Crystal, Space group, System, observed, Functional, Remark, Result
AgKO, "I4/mmm, No. 139", "[110], [001] shear strain component = +1.5%", -, DFT (PBEsol), -, conduction-band effective mass 0.55 mₑ
vacancy-ordered double perovskite Cs2GeCl6, Fm-3m, on the lattice of Cs2SnCl6, -, DFT (PBE), -, conduction-band effective mass 0.82 mₑ
BiAgO2, "R-3m, No. 166", -, -, revPBE+D3(BJ), -, V/N 15.3 Å³/atom
AlFe2Mo, "I4/mmm, No. 139", -, -, MACE-MPA-0 (machine-learned potential), doubtful, "shear modulus (VRH average) 88.56 GPa; polycrystalline Young's modulus (Hill) 233.3 GPa; Poisson's ratio (Voigt–Reuss–Hill average) 0.317; speed of sound (longitudinal, polycrystalline) 6.534 km s⁻¹; polycrystalline transverse sound velocity 3.383 km s⁻¹; Debye temperature ΘD from the average sound velocity 484.7 K"
AgAu4, "C2/m, No. 12", uniaxially strained by +0.5% along [010], -, DFT (PBEsol), -, density of electronic states g(E) within roughly 0.2 eV on either side of the Fermi level 0.273 states/eV per atom; strain energy 0.078 meV/atom; uniaxial normal stress (compression negative) 0.278 GPa
Mo2STe3, "P3m1, No. 156", "ε_biax = +2% in the (0001) plane, all other strains zero", -, rev-vdW-DF2, -, avg. in-plane stress (+ = tension) 3.161 GPa
Ni8CoFe3, "P2/m, No. 10", -, -, PET-OMat-S (machine-learned potential), -, V/N 11.0 Å³/atom
LuSc2LaO6, "R32, No. 155", -, -, MACE-MPA-0 (machine-learned potential), -, V/N 13.0 Å³/atom
Al2GeSiO7, "Cm, No. 8", -, -, WC, doubtful: it includes the strain energy of another functional's geometry, E_form -2.55 eV atom⁻¹
Hg2La, "P6/mmm, No. 191", -3% isotropic strain within the (0001) plane, -, r2SCAN meta-GGA, -, lowest optical phonon frequency at Γ (imaginary shown as negative) 43.82 1/cm
AlRu8Ta3, "R3m, No. 160", -, -, r2SCAN meta-GGA, -, E_form -0.03 eV atom⁻¹
Ga7InP5As3, "Cm, No. 8", "uniaxial [010] strain of +2%, laterally clamped", -, MACE-MPA-0 (machine-learned potential), -, strain energy 3.587 meV/atom; uniaxial normal stress (compression negative) 2.495 GPa
SnSi5Ge6, "P-4m2, No. 115", "[110], [001] shear strain component = +2.25%", -, GLLB-SC, -, conduction-band effective mass 0.30 mₑ
Sc3GaZn2O8, "R-3m, No. 166", -, -, DFT (PBEsol), -, reciprocal of the direction-averaged inverse hole effective mass 1.437 mₑ; shear modulus (VRH average) 73.05 GPa; polycrystalline Young's modulus (Hill) 191.0 GPa; elastic modulus C11 280.9 GPa; elastic modulus C12 118.7 GPa
Hf4S7Se, "P3m1, No. 156", -2.25% isotropic strain within the (0001) plane, -, PBE+D3(BJ), -, conduction-band effective mass 0.41 mₑ
NbLaBa2O6, "Fm-3m, No. 225", -, -, PBE0@PBE, -, calculated lowest direct bandgap 5.580 eV
Al3B5N4P4, "Cm, No. 8", -, -, PBE+D3(BJ), -, a 12.38 angstrom; lattice parameter b 2.807 angstrom; c-axis length 11.13 angstrom; theoretical density 2.799 g/cm³; average distance from each atom to its closest neighbor 1.709 angstrom; β (conventional cell) 105.0 °
TaNbC2, "R3m, No. 160", -, -, DFT (PBEsol), -, theoretical density 8.963 g/cm³; average distance from each atom to its closest neighbor 2.074 angstrom; a 3.391 angstrom; c-axis length 16.62 angstrom; average of the 4 shortest interatomic distances from the Ta site 2.075 angstrom
CdNi3O4, Pm-3m, -, -, r2SCAN meta-GGA, doubtful: it includes the strain energy of another functional's geometry, E_form -0.98 eV atom⁻¹
GaNaK2As2, "Ibam, No. 72", -, volume = 27.31 Å³/atom (diffraction), DFT (PBE), -, V/N 28.3 Å³/atom
Co6GeSi, "P4/mmm, No. 123", -, -, PET-OMat-S (machine-learned potential), without LO-TO splitting, highest phonon wavenumber at q = 0 (without LO–TO splitting) 311 1/cm
Cu, Fm-3m, -, "shear modulus = 48.3 GPa (fcc), Young's modulus = 130 GPa (fcc), C11 = 168 GPa (fcc, single crystal), C12 = 121 GPa (single crystal, 300 K)", optB86b-vdW, -, density of electronic states g(E) within roughly 0.2 eV on either side of the Fermi level 0.296 states/eV per atom; average Fermi velocity 11.08 10⁵ m/s; shear modulus (VRH average) 53.38 GPa; polycrystalline Young's modulus (Hill) 143.2 GPa; elastic modulus C11 187.4 GPa; elastic modulus C12 132.4 GPa
As8Te9, "R-3m, No. 166", -, -, PBE+D3(BJ), -, theoretical density 6.548 g/cm³; average distance from each atom to its closest neighbor 2.833 angstrom; a 4.032 angstrom; c-axis length 94.43 angstrom; average distance from the As site to its first coordination shell 2.862 angstrom
Lu2Co3Al5, Ibam, -, -, DFT (PBE), -, net magnetic moment μ 0.00 μB/atom
GeCuPF, "P4/mmm, No. 123", -, -, DFT (PBEsol), -, Debye temperature ΘD from the average sound velocity 411.5 K
Ti3ReS8, Pmm2, -, -, DFT (PBE), -, calculated electronic band gap 0.00 eV
IrCoAgAl, F-43m, -, -, RPBE, -, calculated electronic band gap 0.00 eV
MgSnO2, "P4/nmm, No. 129", -, -, rev-vdW-DF2, -, V/N 14.9 Å³/atom
Sn4S5Se3, "P3m1, No. 156", +2.4% isotropic strain within the (0001) plane, -, MACE-MPA-0+D3(BJ) (machine-learned potential), -, strain energy 11.47 meV/atom; avg. in-plane stress (+ = tension) 3.075 GPa
Co10LaGd, "Pmmm, No. 47", -, -, PBE+U, -, E_form -0.05 eV atom⁻¹
PdLi2, "P6/mmm, No. 191", -, -, DFT (PBEsol), -, lowest optical phonon frequency at Γ (imaginary shown as negative) -111.3 1/cm
GaInP2, "P3m1, No. 156", -, -, DFT (PBE), -, E_form -0.33 eV atom⁻¹